Simulation summary

crystal & symmetry & lab value & theory & shear modulus [GPa] & Young's modulus [GPa] \\
\hline
KZr3O2N2 & R-3m & - & DFT-r2SCAN & 90.3 & 228 \\
Sr16AcBi8Sc7O48 & P-1 & - & DFT-r2SCAN & 71 & 180 \\
CuNbS3 & Pnma & - & DFT-r2SCAN & 16 & 40 \\
NaSrAlH2F4 & P3 & - & r2SCAN+rVV10 & 27 & 67 \\
Zr4Co7Sn4 & R3m & - & DFT-r2SCAN & 83 & 208 \\
byströmite (magnesium antimonate) & - & - & r2SCAN+rVV10 & 107 & 272 \\
Zr7Te6 & Immm & - & r2SCAN+rVV10 & 53 & 135 \\
iron monosilicide (FeSi) & Pnma & FeSi (P213): shear modulus 116.5 GPa (ultrasonic interferometry with synchrotron X-rays), Young's modulus 310 GPa & DFT-r2SCAN & 95 & 238 \\
NaLiO & P4/nmm & - & DFT-r2SCAN & 48 & 117 \\
KSc17Se25 & P1 & - & DFT-r2SCAN & 37 & 91 \\
Zr3SbO8 & P1 & - & DFT-r2SCAN & 77 & 201 \\
HfTi3O8 & P-1 & - & r2SCAN+rVV10 & 87 & 224 \\
magnesium selenide (MgSe) & P6_3/mmc & - & r2SCAN+rVV10 & 42 & 105 \\
SnO & P4/ncc & - & r2SCAN+rVV10 & 14 & 35 \\
HfPtGe & Pnma & - & DFT-r2SCAN & 87 & 227 \\
NdOsSi & P4/nmm & - & r2SCAN+rVV10 & 54 & 136 \\
Sc2Ti5O13 & Cmcm & - & DFT-r2SCAN & 68 & 183 \\
Ag2Hg4Ni3F30 & P-1 & - & r2SCAN+rVV10 & 11 & 31 \\
ScZrN2 & P4/nmm & - & DFT-r2SCAN & 176 & 424 \\
zinc-blende cadmium telluride & F-43m & shear modulus 14.2 GPa, Young's modulus 37 GPa (zincblende) & DFT-r2SCAN & 14 & 38 \\
Ba2Ac2GeSe2S & Pmma & - & DFT-r2SCAN & 29 & 72 \\
tetragonal tantalum & P4_2/mnm & Ta (P42/mnm): Young's modulus 188 GPa (film, nanoindentation); Ta (bcc, Im-3m): shear modulus 69.2 GPa & DFT-r2SCAN & 65 & 178 \\
CoNiSi2 & Pmn2_1 & - & DFT-r2SCAN & 92 & 237 \\
ReCo3Al4 & R-3m & - & DFT-r2SCAN & 115 & 291 \\
WSi2N4 & P-6m2 & - & DFT-r2SCAN & 70 & 172 \\
ZnInGa2As3Te & Cmc2_1 & - & r2SCAN+rVV10 & 33 & 85 \\
Y4Al4O11 & P1 & - & DFT-r2SCAN & 114 & 283 \\
KTiO2 & R-3m & - & DFT-r2SCAN & 64 & 161 \\
Na8SiO6 & P6_3cm & - & DFT-r2SCAN & 30 & 76 \\
Au9Ti24N16 & Cm & - & DFT-r2SCAN & 88 & 231 \\
La3BeAlO7 & P6_3 & - & DFT-r2SCAN & 57 & 146 \\
Sc8WN10 & C2/m & - & DFT-r2SCAN & 152 & 366 \\